## rhombohedral V6C3P (R3)
GFN1-xTB (tight binding) results
VRH shear modulus G: 50.81 GPa
Hill-averaged Young's modulus: 136.8 GPa
single-crystal elastic constant C11: 211.7 GPa
single-crystal elastic constant C12: 120.6 GPa
single-crystal elastic constant C13: 114.2 GPa
single-crystal elastic constant C33: 208.1 GPa

## rhombohedral SnB2MoO6 (R-3)
MACE-MPA-0 (machine-learned potential) results
VRH shear modulus G: 28.62 GPa
Hill-averaged Young's modulus: 76.99 GPa
single-crystal elastic constant C11: 172.5 GPa
single-crystal elastic constant C12: 77.08 GPa
single-crystal elastic constant C13: 62.68 GPa
single-crystal elastic constant C33: 76.64 GPa

## orthorhombic FeIr2Co (Pmmn)
PET-OMat-S (machine-learned potential) results
VRH shear modulus G: 128.0 GPa
Hill-averaged Young's modulus: 305.7 GPa
polycrystalline Poisson's ratio ν (Hill average): 0.194
longitudinal sound velocity v_l (polycrystalline): 4.528 km/s
aggregate shear-wave velocity V_S: 2.789 km/s
Debye temperature derived from elastic moduli: 393.8 K

## beta-cristobalite-type GeO2 (I-42d)
MACE-MPA-0 (machine-learned potential) results
VRH shear modulus G: 19.43 GPa
Hill-averaged Young's modulus: 46.77 GPa
single-crystal elastic constant C11: 63.00 GPa
single-crystal elastic constant C12: -9.22 GPa
single-crystal elastic constant C13: 20.55 GPa
single-crystal elastic constant C33: 51.64 GPa
expt.: GeO2 (amorphous): Young's modulus 43 GPa; GeO2 (tetragonal, P42/mnm): shear modulus 150 GPa (isotropic average)

## monoclinic InAl5P2Bi4 (Cm)
PET-MAD-S 1.6 (machine-learned potential) results
VRH shear modulus G: 26.14 GPa
Hill-averaged Young's modulus: 66.95 GPa
polycrystalline Poisson's ratio ν (Hill average): 0.281
longitudinal sound velocity v_l (polycrystalline): 3.945 km/s
aggregate shear-wave velocity V_S: 2.178 km/s
Debye temperature derived from elastic moduli: 235.7 K

## cubic V7Rh (Im-3m)
PET-OMAD-S (machine-learned potential) results
VRH shear modulus G: 50.54 GPa
Hill-averaged Young's modulus: 139.4 GPa
single-crystal elastic constant C11: 312.2 GPa
single-crystal elastic constant C12: 132.6 GPa
single-crystal elastic constant C44: 33.71 GPa
polycrystalline Poisson's ratio ν (Hill average): 0.379

## orthorhombic Pb2Ge2SSe3 (Cmmm)
PET-OMat-S (machine-learned potential) results
VRH shear modulus G: 26.68 GPa
Hill-averaged Young's modulus: 68.14 GPa
polycrystalline Poisson's ratio ν (Hill average): 0.277
longitudinal sound velocity v_l (polycrystalline): 3.623 km/s
aggregate shear-wave velocity V_S: 2.013 km/s
Debye temperature derived from elastic moduli: 224.9 K

## cubic NaCaTlSn (F-43m)
GGA-PBEsol results
VRH shear modulus G: 24.22 GPa
Hill-averaged Young's modulus: 58.39 GPa
single-crystal elastic constant C11: 61.65 GPa
single-crystal elastic constant C12: 18.71 GPa
single-crystal elastic constant C44: 26.26 GPa
polycrystalline Poisson's ratio ν (Hill average): 0.205

## AgCuCd4 (C2/m)
PET-OMat-S (machine-learned potential) results
VRH shear modulus G: 13.73 GPa
Hill-averaged Young's modulus: 38.48 GPa
polycrystalline Poisson's ratio ν (Hill average): 0.402
longitudinal sound velocity v_l (polycrystalline): 3.054 km/s
aggregate shear-wave velocity V_S: 1.238 km/s
Debye temperature derived from elastic moduli: 155.9 K

## Ir4Co5Ni (P4/mmm)
SevenNet-0 (machine-learned potential) results
VRH shear modulus G: 65.97 GPa
Hill-averaged Young's modulus: 180.3 GPa
single-crystal elastic constant C11: 379.9 GPa
single-crystal elastic constant C12: 160.0 GPa
single-crystal elastic constant C13: 199.7 GPa
single-crystal elastic constant C33: 223.8 GPa

## tetragonal Cr2Pt3Cu (P4/mmm)
PET-OMat-S (machine-learned potential) results
VRH shear modulus G: 100.8 GPa
Hill-averaged Young's modulus: 258.8 GPa
single-crystal elastic constant C11: 401.8 GPa
single-crystal elastic constant C12: 65.14 GPa
single-crystal elastic constant C13: 151.2 GPa
single-crystal elastic constant C33: 265.9 GPa

## tetragonal UCu2Si2 (P4/nmm)
PET-OMat-S (machine-learned potential) results
VRH shear modulus G: 53.92 GPa
Hill-averaged Young's modulus: 140.7 GPa
single-crystal elastic constant C11: 180.9 GPa
single-crystal elastic constant C12: 81.03 GPa
single-crystal elastic constant C13: 97.45 GPa
single-crystal elastic constant C33: 168.8 GPa

## PtSiGe (I-4)
MACE-MPA-0 (machine-learned potential) results
VRH shear modulus G: 29.63 GPa
Hill-averaged Young's modulus: 83.09 GPa
maximum phonon frequency at Γ (simulation cell): 312.6 cm⁻¹
relative energy vs. P4/nmm ordering: 31.97 meV atom⁻¹
polycrystalline Poisson's ratio ν (Hill average): 0.402
longitudinal sound velocity v_l (polycrystalline): 4.405 km/s

## rhombohedral Cu2Sc3AlO8 (R-3m)
SevenNet-l3i5 (machine-learned potential) results
VRH shear modulus G: 43.24 GPa
Hill-averaged Young's modulus: 116.6 GPa
single-crystal elastic constant C11: 197.7 GPa
single-crystal elastic constant C12: 107.3 GPa
single-crystal elastic constant C13: 82.29 GPa
single-crystal elastic constant C33: 209.7 GPa

## hexagonal Na3Eu3Sb2Bi (P-62m)
PET-OMat-S (machine-learned potential) results
VRH shear modulus G: 18.01 GPa
Hill-averaged Young's modulus: 44.64 GPa
single-crystal elastic constant C11: 44.50 GPa
single-crystal elastic constant C12: 19.03 GPa
single-crystal elastic constant C13: 17.92 GPa
single-crystal elastic constant C33: 60.13 GPa

## trigonal Cd3Mg3S2Te4 (P3m1)
r²SCAN results
VRH shear modulus G: 14.48 GPa
Hill-averaged Young's modulus: 39.11 GPa
single-crystal elastic constant C11: 63.70 GPa
single-crystal elastic constant C12: 34.93 GPa
single-crystal elastic constant C13: 30.51 GPa

## rhombohedral CoZrO3 (R-3)
rigid-ion Morse (force field) results
VRH shear modulus G: 54.60 GPa
Hill-averaged Young's modulus: 145.3 GPa
single-crystal elastic constant C11: 274.3 GPa
single-crystal elastic constant C12: 115.8 GPa
single-crystal elastic constant C13: 82.91 GPa
single-crystal elastic constant C33: 200.2 GPa

## hcp Pt (P63/mmc)
CHGNet 0.3.0 (machine-learned potential) results
VRH shear modulus G: 23.71 GPa
Hill-averaged Young's modulus: 68.71 GPa
energy relative to fcc: 4.28 meV atom⁻¹
polycrystalline Poisson's ratio ν (Hill average): 0.449
expt.: Pt (fcc, Fm-3m): shear modulus 60.9 GPa, Young's modulus 165 GPa (298 K, annealed), Poisson's ratio 0.39 (293 K)

## orthorhombic TaRh2 (Immm), cell parameters taken from TaPd2
PET-OMat-S (machine-learned potential) results
VRH shear modulus G: 60.21 GPa
Hill-averaged Young's modulus: 164.2 GPa
polycrystalline Poisson's ratio ν (Hill average): 0.364
longitudinal sound velocity v_l (polycrystalline): 4.572 km/s
aggregate shear-wave velocity V_S: 2.115 km/s
Debye temperature derived from elastic moduli: 282.0 K

## rhombohedral BaCa2Cu2In2 (R-3m)
MACE-MPA-0 (machine-learned potential) results
remark: doubtful: it relaxed to a cell whose proportions differ from the given one's by over 8%
VRH shear modulus G: 16.78 GPa
Hill-averaged Young's modulus: 42.80 GPa
single-crystal elastic constant C11: 57.84 GPa
single-crystal elastic constant C12: 24.39 GPa
single-crystal elastic constant C13: 20.15 GPa
single-crystal elastic constant C33: 44.14 GPa

## cubic LiHfRhGe (F-43m)
PET-OMAD-S (machine-learned potential) results
VRH shear modulus G: 56.06 GPa
Hill-averaged Young's modulus: 148.9 GPa
single-crystal elastic constant C11: 182.0 GPa
single-crystal elastic constant C12: 125.0 GPa
single-crystal elastic constant C44: 87.94 GPa
polycrystalline Poisson's ratio ν (Hill average): 0.328

## wurtzite CdS (P63mc)
PET-OMat-S (machine-learned potential) results
VRH shear modulus G: 17.44 GPa
Hill-averaged Young's modulus: 47.16 GPa
single-crystal elastic constant C11: 77.25 GPa
single-crystal elastic constant C12: 44.06 GPa
single-crystal elastic constant C13: 37.21 GPa
single-crystal elastic constant C33: 85.88 GPa
expt.: shear modulus 15 GPa (hexagonal, polycrystal, 293 K), Young's modulus 45 GPa, C11 90.7 GPa, C12 53.2 GPa, C13 51 GPa, C33 93.8 GPa

## Ni2Ag3 (I4/mmm)
SevenNet-l3i5 (machine-learned potential) results
VRH shear modulus G: 29.32 GPa
Hill-averaged Young's modulus: 81.08 GPa
polycrystalline Poisson's ratio ν (Hill average): 0.382
longitudinal sound velocity v_l (polycrystalline): 4.001 km/s
aggregate shear-wave velocity V_S: 1.746 km/s
Debye temperature derived from elastic moduli: 236.8 K

## orthorhombic LaZn2In (Pmma)
PET-OMat-S (machine-learned potential) results
VRH shear modulus G: 21.73 GPa
Hill-averaged Young's modulus: 57.72 GPa
energy difference ΔE with respect to the Cmcm phase: 47.89 meV atom⁻¹
polycrystalline Poisson's ratio ν (Hill average): 0.328
longitudinal sound velocity v_l (polycrystalline): 3.479 km/s
aggregate shear-wave velocity V_S: 1.760 km/s